DFT results

Formula	Symmetry	Case	measured	Functional	Remark	Result
ruthenium tetraoxide (RuO<sub>4</sub>)	C2/c	pressurized to 1 GPa	-	LDA	doubtful	reciprocal of the direction-averaged inverse hole effective mass 4.105 m_e
Ga2Al4AsBi5	P3m1	-	-	GAM	-	volume 33.6 Å3/atom
rock-salt zinc telluride	Fm-3m	-	ZnTe (F-43m): volume 28.22 Å³/atom (diffraction)	r²SCAN	-	volume 23.4 Å3/atom
magnesium hafnate (MgHfO<sub>3</sub>)	P4mm	-	-	PBEsol	-	static dielectric constant κ 28.4
Ag<sub>5</sub>HCl<sub>4</sub>	I4/mmm	keeping the Na<sub>5</sub>HCl<sub>4</sub> lattice	-	PBEsol	-	nearest-neighbor distance averaged over all atoms 2.388 Å; mean bond length between the Ag site and its 6 nearest neighbours 2.762 Å
PuRhAl	P-62m	-	-	BLYP+SOC	not the ground state	DOS within ~0.2 eV of E<sub>F</sub> 2.142 states/eV per atom; largest local magnetic moment (spin contribution) 4.502 μB; largest absolute orbital contribution to an atom's magnetic moment 2.412 μB
CoAu2Ga2	P3m1	-	-	PET-OMat-S (machine-learned potential)	-	polycrystalline shear modulus in the Voigt-Reuss-Hill approximation 23.52 GPa; Young's modulus (Voigt–Reuss–Hill average) 65.61 GPa; C11 134.6 GPa; C12 94.81 GPa; C13 79.27 GPa; C33 159.7 GPa
ordered FeIr<sub>2</sub>Ga<sub>0.5</sub>Al<sub>0.5</sub>	P4/mmm	-	-	PBEsol+SOC	-	net spin moment 1.05 μB/atom